Simulation summary

HSEsol run on Y3Pt2AuIn3 [P-62m] finished: electronic DOS in a window of about ±0.2 eV centered on the Fermi energy = 0.362 states/eV per atom
r2SCAN run on Ag4TeS5 [I4/m] finished: electronic DOS in a window of about ±0.2 eV centered on the Fermi energy = 0.451 states/eV per atom
EAM (force field) run on NiPtAg4Cu10 [Pm], -3% uniaxial strain along [001] finished: cell volume per atom = 13.4 Å³/atom
PBEsol run on Cs2RbScF6 [Fm-3m] finished: cell volume per atom = 20.3 Å³/atom
r2SCAN run on Cu2MnGeS4 [I-42m], -1% biaxial strain in the (001) plane finished: magnetic moment = 0.62 μB/atom
optB86b-vdW run on RuPtNi4Si6 [Pmm2] finished: electronic DOS in a window of about ±0.4 eV centered on the Fermi energy = 0.251 states/eV per atom
r2SCAN run on Sr2ZrPbO6 [R3] (remark: doubtful) finished: cell volume per atom = 14.3 Å³/atom
HSE06+BSE run on hexagonal La2O3, +4.5% shear strain between [1-100] and [0001] (remark: doubtful) finished: binding energy E_bind of the lowest momentum-direct exciton = 0.481 eV, refractive index at 589 nm including excitonic effects = 2.205 [measured: unstrained La2O3 (P-3m1): refractive index 2]
r2SCAN run on Ti3InN [Pm-3m], +1.2% biaxial strain in the (111) plane finished: total energy per atom referenced to zero strain = 1.377 meV/atom, half-trace of the in-plane stress tensor (compression negative) = 1.867 GPa
r2SCAN run on MgCo2BiO6 [R3], -1% biaxial strain in the (0001) plane finished: unit cell dimension a = 5.128 Å, lattice parameter c = 13.15 Å, mass density = 7.441 g/cm^3, mean nearest-neighbor separation = 1.941 Å, d_min(Mg–first shell) = 2.069 Å, longest Mg–neighbour distance in the first coordination sphere = 2.115 Å
PET-OMat-S (machine-learned potential) run on TiMoTaC3 [C2/m] finished: modulus of rigidity (Hill average) = 180.5 GPa, isotropic Young's modulus in the Voigt–Reuss–Hill (VRH) scheme = 449.9 GPa, max. Γ phonon freq. (computed cell) = 699.7 cm⁻¹, total-energy difference E − E(ordered Imm2) = 3.040 meV/atom, Voigt-Reuss-Hill Poisson ratio ν_VRH = 0.246, longitudinal wave velocity of the polycrystalline aggregate = 7.541 km s⁻¹
PBEsol run on Cr2HfZr2S8 [C2/m] finished: mass density = 4.903 g/cm^3, mean nearest-neighbor separation = 2.406 Å, unit cell dimension a = 11.34 Å, lattice parameter b = 7.056 Å, lattice parameter c = 6.107 Å, β (conventional cell) = 90.22 degrees
r2SCAN run on ordered CaSe0.25Te0.75 [Cmmm] finished: computed smallest valence-to-conduction band gap at the same k-point = 1.944 eV
PBEsol run on Zr5Sn2C3 [R-3m] finished: formation energy = -0.93 eV atom⁻¹
PET-OMat-S+D3(BJ) (machine-learned potential) run on monoclinic Cu2SiS3, at 5 GPa finished: cell volume per atom = 16.3 Å³/atom
PBEsol run on Mg2CdZnS4 [P3m1], P3m1 order with 10% unlike pairs finished: formation energy = -1.05 eV atom⁻¹
r2SCAN run on IrAsS [Pmn21] finished: formation energy = -0.68 eV atom⁻¹
bond-order (force field) run on ZnTe [F-43m] finished: cell volume per atom = 27.4 Å³/atom [measured: volume 28.22 Å³/atom (diffraction)]
HSE06 run on Ir5Ni3 [I-4m2] finished: electronic DOS in a window of about ±0.2 eV centered on the Fermi energy = 0.984 states/eV per atom
vdW-DF2 run on Ti2Sn3S6Se4 [P3m1] finished: formation energy = -0.70 eV atom⁻¹
r2SCAN run on Pb2FeNbO6 [Fm-3m], on the lattice of Pb2AlNbO6 finished: max. atomic spin moment ms = 4.113 Bohr magnetons [measured: unstrained PbFe0.5Nb0.5O3 (alloy, rhombohedral perovskite, R3): ordered moment 0.8 μB (polycrystal, for Fe, 77 K, neutron diffraction)]
r2SCAN run on ordered PbS0.75Te0.25 [C2/m] finished: formation energy = -0.61 eV atom⁻¹
PBEsol run on CdPbCu4O6 [Pmm2], on the lattice of CaCdCu4O6 finished: computed energy band gap = 0.00 eV
PBEsol run on SmAsO4 [I41/a], +1.6% biaxial strain in the (001) plane finished: computed energy band gap = 0.00 eV